| Formula | Symmetry | Case | Functional | Remark | Volume [Å3/atom] | lab value |
|---|---|---|---|---|---|---|
| Mg₂Sc | P6₃/mmc | - | PBEsol | - | 23.1 | - |
| zirconium mononitride (ZrN) | P6₃/mmc | -1% [1-100] uniaxial strain | SevenNet-l3i5 (machine-learned potential) | - | 12.2 | unstrained ZrN (Fm-3m): volume = 11.99 Å³/atom (diffraction) |
| ordered HgS₀.₇₅Se₀.₂₅ | P3m1 | - | PET-MAD-S 1.6 (machine-learned potential) | - | 27.0 | - |
| Ca₂CrSbO₆ | P2₁/m | - | PBE+U | - | 12.0 | - |
| RbLiTa2O6 | R32 | - | SevenNet-l3i5 (machine-learned potential) | - | 12.8 | - |
| BFO (BiFeO₃) | R3m | - | SevenNet-l3i5 (machine-learned potential) | - | 13.4 | BiFeO3 (R3c): volume = 12.40 Å³/atom (10 K, diffraction) |
| zinc-blende gallium(III) phosphide | F-43m | +1% (110) biaxial strain | PET-OMAD-S (machine-learned potential) | - | 20.4 | unstrained GaP (F-43m): volume = 20.24 Å³/atom (diffraction) |
| BaTiO3 | C2221 | - | rigid-ion Morse (force field) | doubtful | 13.3 | BaTiO3 (R3m): volume = 12.83 Å³/atom (diffraction) |
| YSc₂GaN₄ | P4/mmm | +0.75% (001) biaxial strain | PBE | - | 12.3 | - |
| Mg₃Se₂S | Cmc2₁ | +0.5% (010) biaxial strain | PET-OMat-S (machine-learned potential) | - | 25.7 | - |
| CoAu₂AgSn₄ | P2/m | - | PBE | - | 21.8 | - |
| ZrAg₅Sn₂ | Pmm2 | +1% (100) biaxial strain | PET-OMAD-S (machine-learned potential) | doubtful: it relaxed to a cell whose proportions differ from the given one's by over 8% | 18.9 | - |
| WO3 | Pm-3m | +1% biaxial strain in the (001) plane | PBEsol | - | 14.0 | unstrained WO3 (P21/c): volume = 13.22 Å³/atom (diffraction) |
| WMoSe4 | P-6m2 | -0.75% uniaxial strain along [0001] | GFN1-xTB (tight binding) | - | 19.2 | - |
| CaZn₂Sb₂ | P-3m1 | +1.5% (0001) biaxial strain | LDA | - | 24.4 | unstrained CaZn2Sb2 (P-3m1): volume = 25.50 Å³/atom (diffraction) |
| CdHgZn₂S₄ | P3m1 | - | PW91 | - | 23.3 | - |